When CsLaSe2O8 (space group P-3m1) is calculated with PBEsol, the shear modulus (Hill average) is 8.33 GPa, the Young's modulus (Hill average) is 21.60 GPa, the elastic constant C11 is 40.87 GPa, the elastic constant C12 is 27.19 GPa, the elastic constant C13 is 7.95 GPa and the elastic constant C33 is 17.47 GPa.
We ran MS2 on ordered MgSe0.5Te0.5 (space group P4/mmm) (+2.25% shear deformation between [100] and [001]) and found that its energy relative to the unstrained cell is 1.364 meV/atom and its shear stress is 0.835 GPa.
We ran MACE-MPA-0 (machine-learned potential) on ordered Mg2Si0.5Ge0.5O4 (space group F-43m) and found that its longitudinal speed of sound in a polycrystal is 8.761 km/s, its transverse speed of sound in a polycrystal is 5.148 km/s and its elastic Debye temperature is 784.8 K.
Experimentally, Ag (P63/mmc) has a = 2.93, c = 4.79 Å (diffraction). Experimentally, Ag (Fm-3m) has a density of 10490 kg/m³ (>99% pure). We ran r2SCAN on hcp Ag (space group P6_3/mmc) and found that its lattice constant a is 2.886 Å, its lattice constant c is 4.795 Å, its density is 10.36 g/cm³, its mean distance to the nearest neighbour is 2.886 Å, its shortest distance from Ag to its first shell of neighbours is 2.886 Å and its longest distance from Ag to its first shell of neighbours is 2.920 Å.
When YHfRu2 (space group P4/mmm) is calculated with WC, the density of states within about 0.4 eV of the Fermi level is 0.532 states/eV per atom.
We ran r2SCAN on HfTiInN (space group P-3m1) and found that its lattice constant a is 3.163 Å, its lattice constant c is 14.39 Å, its density is 9.462 g/cm³ and its mean distance to the nearest neighbour is 2.374 Å.
When YRe2Ga2C (space group P4/mmm) is calculated with HSE06, the lowest optical phonon at the zone centre (negative if imaginary) is 87.74 cm⁻¹.
When Nb3SeTe8 (space group C2/m) (+2.25% shear deformation between [100] and [010]) is calculated with LDA, the density of states within about 0.4 eV of the Fermi level is 0.688 states/eV per atom.
When BaLu2As2 (space group I4/mmm) is calculated with HSE06, the density of states within about 0.2 eV of the Fermi level is 0.734 states/eV per atom, the shear modulus (Hill average) is 16.59 GPa, the Young's modulus (Hill average) is 43.30 GPa, the elastic constant C11 is 80.47 GPa, the elastic constant C12 is 21.51 GPa and the elastic constant C13 is 15.26 GPa.
When ScIr2Ga (space group Fm-3m) (-1% biaxial strain in the (110) plane) is calculated with rSCAN, the density of states within about 0.2 eV of the Fermi level is 0.095 states/eV per atom.
We ran PET-OMat-S (machine-learned potential) on ScCu2GaO4 (space group P-3m1) and found that its elastic constant C44 is 18.29 GPa, its Poisson's ratio (Hill average) is 0.360, its longitudinal speed of sound in a polycrystal is 6.162 km/s, its transverse speed of sound in a polycrystal is 2.881 km/s and its elastic Debye temperature is 418.8 K.
We ran vdW-DF-cx on ordered Mg0.5Zn0.5Zr3O (space group Fm-3m) and found that its density of states within about 0.4 eV of the Fermi level is 0.930 states/eV per atom and its highest zone-centre vibration of the computed cell is 510.6 cm⁻¹.
We ran r2SCAN+D4 on ordered MgBiS2Br0.5Cl0.5 (space group Cm) and found that its electron effective mass is 0.45 electron masses.
We ran HSE06 on LuRhH6 (space group R-3m) and found that its calculated smallest direct gap is 2.911 eV.
When YScSi (space group P4/nmm) is calculated with MACE-MPA-0 (machine-learned potential), the lowest optical phonon at the zone centre (negative if imaginary) is 101.9 cm⁻¹.
When ordered BeCd0.5Zn0.5Te2 (space group P3m1) is calculated with HISS+SOC, the electron effective mass is 0.37 electron masses.